DFT results

Within r²SCAN, RhPt2Cu4Ni (I4/mmm) (-1.5% biaxial strain in the (001) plane) is found to have a unit cell dimension a of 5.234 Å, a unit-cell edge length c of 7.381 Å, a ρ_calc of 13.23 g/cm3, a mean distance to the closest neighbouring atom of 2.613 Å, a minimum distance from Cu to its nearest neighbors of 2.613 Å and a maximum first-shell Cu–neighbour separation r_max of 2.617 Å.

Pt2Cu3Al5 (P4/mmm, No. 123) was studied in r²SCAN, where its unit cell dimension a equals 3.090 Å, its unit-cell edge length c equals 14.22 Å, its ρ_calc equals 8.749 g/cm3, its mean distance to the closest neighbouring atom equals 2.595 Å, its minimum distance from Al to its nearest neighbors equals 2.576 Å and its maximum first-shell Al–neighbour separation r_max equals 3.090 Å.

Within r²SCAN, V6MoFe (P4/mmm, No. 123) (+1.6% equibiaxial strain in (001)) is found to have a unit cell dimension a of 4.247 Å, a unit-cell edge length c of 5.889 Å, a ρ_calc of 7.152 g/cm3, a mean distance to the closest neighbouring atom of 2.572 Å, a minimum distance from V to its nearest neighbors of 2.560 Å and a maximum first-shell V–neighbour separation r_max of 3.030 Å.

Ca2SnO4 (Pbam, No. 55) was studied in HSE06, where its unit cell dimension a equals 5.746 Å, its lattice constant b equals 9.757 Å, its unit-cell edge length c equals 3.266 Å, its ρ_calc equals 4.767 g/cm3, its mean distance to the closest neighbouring atom equals 2.153 Å and its minimum distance from Ca to its nearest neighbors equals 2.356 Å. In the lab, it shows a = 5.75, b = 9.699, c = 3.266 Å (orthorhombic Pb2PtO4-type, powder XRD, on the paper's own axes).

Nb3Si2 (P4/mbm) (at 15 GPa) was studied in r²SCAN, where its unit cell dimension a equals 6.598 Å, its unit-cell edge length c equals 3.413 Å, its ρ_calc equals 7.487 g/cm3, its mean distance to the closest neighbouring atom equals 2.480 Å, its minimum distance from Nb to its nearest neighbors equals 2.536 Å and its maximum first-shell Nb–neighbour separation r_max equals 2.625 Å.

Within r2SCAN+D3(BJ), Zr2TiPtSe8 (P2/m, No. 10) (under 3 GPa) is found to have a unit cell dimension a of 6.187 Å, a lattice constant b of 3.668 Å, a unit-cell edge length c of 11.61 Å, a ρ_calc of 6.667 g/cm3, a mean distance to the closest neighbouring atom of 2.564 Å and a minimum distance from Zr to its nearest neighbors of 2.620 Å.

Within r2SCAN+D3(BJ), Hf2Zr2S5Te3 (Pm, No. 6) (-2.4% strain applied along the [001] axis) is found to have a unit cell dimension a of 6.497 Å, a lattice constant b of 3.743 Å, a unit-cell edge length c of 12.71 Å, a ρ_calc of 5.838 g/cm3, a mean distance to the closest neighbouring atom of 2.616 Å and a minimum distance from Hf to its nearest neighbors of 2.506 Å.

Within r²SCAN, Hf2ZrGeO8 (I-42m, No. 121) is found to have a unit cell dimension a of 4.983 Å, a unit-cell edge length c of 10.45 Å, a ρ_calc of 8.305 g/cm3 and a mean distance to the closest neighbouring atom of 1.936 Å.

Within r²SCAN, Mg4RhPd2Ag (R-3m, No. 166) (+3% equibiaxial strain in (0001)) is found to have a unit cell dimension a of 4.614 Å, a unit-cell edge length c of 21.61 Å, a ρ_calc of 6.513 g/cm3, a mean distance to the closest neighbouring atom of 2.655 Å, a minimum distance from Ag to its nearest neighbors of 2.791 Å and a maximum first-shell Ag–neighbour separation r_max of 3.192 Å.

Within r2SCAN+D3(BJ), Pt5SSe4Te5 (P3m1, No. 156) (+0.5% equibiaxial strain in (0001)) is found to have a unit cell dimension a of 3.908 Å, a unit-cell edge length c of 25.16 Å, a ρ_calc of 9.790 g/cm3, a mean distance to the closest neighbouring atom of 2.602 Å, a minimum distance from Se to its nearest neighbors of 2.552 Å and a maximum first-shell Se–neighbour separation r_max of 2.586 Å.

Bi2S2Te (R3m, No. 160) was studied in rev-vdW-DF2, where its unit cell dimension a equals 4.154 Å, its unit-cell edge length c equals 28.72 Å, its ρ_calc equals 7.079 g/cm3 and its mean distance to the closest neighbouring atom equals 2.917 Å.

Within PBEsol, Co8Sn (I4/mmm) (no spin) is found to have a unit cell dimension a of 7.472 Å, a unit-cell edge length c of 3.511 Å, a ρ_calc of 9.998 g/cm3 and a mean distance to the closest neighbouring atom of 2.358 Å.

Within HSE06, MgAgAlSe3 (Cm, No. 8) (-3% strain applied along the [010] axis) is found to have a unit cell dimension a of 13.83 Å, a lattice constant b of 3.941 Å, a unit-cell edge length c of 6.133 Å, a ρ_calc of 4.383 g/cm3, a mean distance to the closest neighbouring atom of 2.447 Å and a minimum distance from Mg to its nearest neighbors of 2.527 Å.

BaSr4Y4 (I4/mmm, No. 139) was studied in PBEsol, where its unit cell dimension a equals 11.51 Å, its unit-cell edge length c equals 5.397 Å, its ρ_calc equals 3.921 g/cm3 and its mean distance to the closest neighbouring atom equals 3.745 Å.

Within r²SCAN, Mg2Zr2PdAuIn2 (P-4m2) is found to have a unit cell dimension a of 4.836 Å, a unit-cell edge length c of 6.761 Å, a ρ_calc of 8.024 g/cm3 and a mean distance to the closest neighbouring atom of 2.942 Å.

GaAl4AsSb4 (Imm2, No. 44) was studied in r²SCAN, where its unit cell dimension a equals 4.305 Å, its lattice constant b equals 21.51 Å, its unit-cell edge length c equals 6.062 Å, its ρ_calc equals 4.376 g/cm3, its mean distance to the closest neighbouring atom equals 2.590 Å and its minimum distance from Al to its nearest neighbors equals 2.471 Å.

Within PBEsol, NbMnNi2 (I4/mmm, No. 139) (FM configuration) is found to have a unit cell dimension a of 3.604 Å, a unit-cell edge length c of 7.513 Å, a ρ_calc of 9.027 g/cm3 and a mean distance to the closest neighbouring atom of 2.548 Å.

Hf2TiSe6 (C2/m, No. 12) was studied in r2SCAN+rVV10, where its unit cell dimension a equals 16.47 Å, its lattice constant b equals 3.694 Å, its unit-cell edge length c equals 7.653 Å, its ρ_calc equals 6.520 g/cm3, its mean distance to the closest neighbouring atom equals 2.609 Å and its conventional unit-cell parameter β equals 105.9 deg.

Within r²SCAN, Hf2TiW3C2 (P3m1) (+0.75% biaxial strain in the (0001) plane) is found to have a unit cell dimension a of 3.072 Å, a unit-cell edge length c of 14.71 Å, a ρ_calc of 13.54 g/cm3, a mean distance to the closest neighbouring atom of 2.361 Å, a minimum distance from W to its nearest neighbors of 2.130 Å and a maximum first-shell W–neighbour separation r_max of 2.143 Å.

CoAuCuBi3 (P-3m1, No. 164) was studied in r²SCAN, where its unit cell dimension a equals 4.338 Å, its unit-cell edge length c equals 16.07 Å, its ρ_calc equals 12.00 g/cm3, its mean distance to the closest neighbouring atom equals 2.696 Å, its minimum distance from Cu to its nearest neighbors equals 2.542 Å and its maximum first-shell Cu–neighbour separation r_max equals 2.848 Å.

Nb3Al2 (P4/mbm, No. 127) (under 5 GPa) was studied in r²SCAN, where its unit cell dimension a equals 6.930 Å, its unit-cell edge length c equals 3.454 Å, its ρ_calc equals 6.661 g/cm3, its mean distance to the closest neighbouring atom equals 2.576 Å, its minimum distance from Al to its nearest neighbors equals 2.461 Å and its maximum first-shell Al–neighbour separation r_max equals 2.737 Å.

Ag2ZnAsSeS3 (P1, No. 1) was studied in r²SCAN, where its unit cell dimension a equals 5.837 Å, its lattice constant b equals 5.915 Å, its unit-cell edge length c equals 6.657 Å, its ρ_calc equals 4.814 g/cm3 and its mean distance to the closest neighbouring atom equals 2.385 Å.

Within HSE06, AlGaSe3 (Pmm2, No. 25) is found to have a unit cell dimension a of 3.858 Å, a lattice constant b of 11.69 Å, a unit-cell edge length c of 5.666 Å, a ρ_calc of 4.334 g/cm3 and a mean distance to the closest neighbouring atom of 2.371 Å.

Within r²SCAN, ScAg2O4 (I41/a) (+1% biaxial strain in the (001) plane) is found to have a unit cell dimension a of 5.801 Å, a unit-cell edge length c of 9.730 Å, a ρ_calc of 6.585 g/cm3, a mean distance to the closest neighbouring atom of 2.098 Å, a minimum distance from O to its nearest neighbors of 2.075 Å and a maximum first-shell O–neighbour separation r_max of 2.325 Å.